formula & symmetry & system & expt. & method & remark & atomic volume [Å^3/atom] \\
\hline
BN & Fmm2 & +1.2% uniaxial strain along [100] & unstrained BN (F-43m): volume 5.91 Å³/atom (diffraction) & DFT (LDA) & - & 8.9 \\
CoAu2Ag & I4/mmm & - & - & DFT-PBE & - & 16.5 \\
TiO2-II & - & uniaxial strain ε = -1% along [001] & unstrained TiO2 (P42/mnm): volume 10.41 Å³/atom (diffraction) & Buckingham (force field) & - & 10.0 \\
AlInN2 & P3m1, no. 156 & - & - & DFT-PBEsol & - & 13.1 \\
TaVSe5 & I4mm, no. 107 & - & - & PET-OMat-S (machine-learned potential) & - & 38.0 \\
2H-WSe2 & - & +2.4% (0001) biaxial strain & unstrained WSe2 (P63/mmc): volume 20.26 Å³/atom (diffraction) & r2SCAN+rVV10 & - & 21.4 \\
Cd3SeTe2 & P-3m1, no. 164 & - & - & DFT-PBE & - & 27.1 \\
BaCdMgTeO6 & F-43m & - & - & DFT-PBEsol & - & 12.6 \\
Nb4C3Si & P63/mmc, no. 194 & uniaxial strain ε = -1% along [0001] & - & DFT-r2SCAN & - & 12.5 \\
Li2HfWO6 & R3 & - & - & SevenNet-0 (machine-learned potential) & - & 11.1 \\
LiAgF2 & R-3m, no. 166 & - & - & RPBE & - & 13.7 \\
PdNiGeSi & Pmn21, no. 31 & +1.5% (001) biaxial strain & - & TPSS & - & 14.3 \\
SnSbF & P-6m2, no. 187 & - & - & DFT-PBEsol & - & 20.0 \\
GaAlAsSb & Pmm2, no. 25 & uniaxial strain ε = -0.75% along [100] & - & PET-OMat-S+D3(BJ) (machine-learned potential) & - & 25.7 \\
W2Se3Te & P3m1, no. 156 & +2% (0001) biaxial strain & - & PBE+D3(BJ) & - & 21.6 \\
LiB & P63/mmc, no. 194 & - & - & PET-OMAD-S (machine-learned potential) & - & 10.6 \\
Au3Ag2In2Sn3 & Pm, no. 6 & - & - & DFT-r2SCAN & - & 22.7 \\
wurtzite InSb & - & - & InSb (F-43m): volume 34.12 Å³/atom (diffraction) & DFT-r2SCAN & - & 35.2 \\
α-GeTe & R3m, no. 160 & -1.6% (11-20) biaxial strain & unstrained GeTe (Fm-3m): volume 26.81 Å³/atom (diffraction) & DFT-r2SCAN & - & 27.0 \\
In6PAs5 & P3m1, no. 156 & - & - & GFN1-xTB (tight binding) & - & 27.8 \\
Si5Ge3Sn2 & R3m, no. 160 & uniaxial strain ε = -1.2% along [0001] & - & PET-MAD-S 1.6 (machine-learned potential) & - & 23.6 \\
AlV & P-6m2 & - & - & DFT-PBE & - & 14.5 \\
TaWMo2 & Fm-3m, no. 225 & - & - & SevenNet-0 (machine-learned potential) & - & 16.5 \\
TiGeO4 & F-43m, no. 216 & - & - & MACE-MPA-0+D3(BJ) (machine-learned potential) & - & 22.9 \\
AgCuS & Pnma, no. 62 & uniaxial strain ε = +0.5% along [010] & unstrained AgCuS (Pmc21): volume 17.58 Å³/atom (13 K, diffraction) & PET-OMAD-S+D3(BJ) (machine-learned potential) & doubtful: it relaxed to a cell whose proportions differ from the given one's by over 8% & 15.6 \\
B6Sb & R-3m, no. 166 & - & - & DFT-PBEsol & - & 10.2 \\
Ti4Co5Ni & P4/mmm, no. 123 & +1% (110) biaxial strain & - & DFT-PBEsol & - & 12.3 \\
hexagonal epsilon-NbN & - & - & NbN (Fm-3m): volume 10.50 Å³/atom (diffraction) & PET-OMAD-S (machine-learned potential) & - & 10.6 \\
Pb3ZrTi2O9 & Cmmm, no. 65 & - & - & DFT-PBEsol & - & 12.8 \\
Ta2WCN2 & Amm2, no. 38 & - & - & DFT-PBE & - & 11.5 \\
BaCaGa2Bi2 & P2/m & +1.2% uniaxial strain along [100] & - & PET-MAD-S 1.6 (machine-learned potential) & - & 31.7 \\
InAlO3 & R3m, no. 160 & -2.25% (10-10) biaxial strain & - & DFT-PBE & - & 11.0 \\